tungsten molybdenum nitride (WMo₇N₈) (P3m1, trigonal), (0001)-plane biaxial strain: -3%; DFT (PBE); volume: 10 Å³ per atom
rock-salt NZr, (001)-plane biaxial strain: -1.2%; rSCAN; density of states within about 0.2 eV of the Fermi level: 0.316 states/eV per atom; mean Fermi velocity: 10.54 10⁵ m/s; energy relative to the unstrained cell: 7.197 meV/atom; mean in-plane stress, positive in tension: -8.067 GPa
zinc-blende TeZn; PET-OMAD-S+D3(BJ) (machine-learned potential); volume: 27 Å³ per atom [experimental value: volume = 28.08 Å³/atom (diffraction)]
Hg₄SSe₂Te (Pm, monoclinic); MACE-MPA-0 (machine-learned potential); shear modulus (Hill average): 12.74 GPa; Young's modulus (Hill average): 34.49 GPa; Poisson's ratio (Hill average): 0.353; longitudinal speed of sound in a polycrystal: 2.763 km/s; transverse speed of sound in a polycrystal: 1.316 km/s; elastic Debye temperature: 139.4 K